| Compound | Symmetry | System | Functional | Remark | Cell volume per atom [Å³/atom] | experimental value |
|---|---|---|---|---|---|---|
| Co2CdO3 | No. 156 | - | PET-OMat-S (machine-learned potential) | not the ground state | 14 | - |
| AlSbTe3 | No. 160 | - | PBE+D3(BJ) | - | 29 | - |
| ZnCdSSe | No. 156 | - | CHGNet 0.3.0 (machine-learned potential) | - | 25 | - |
| Cu2ZnSnS4 | I-42m | +1.6% biaxial strain in the (100) plane | RPBE | - | 22 | unstrained Cu2ZnSnS4 (I-4): volume 20.02 Å³/atom (293 K, diffraction) |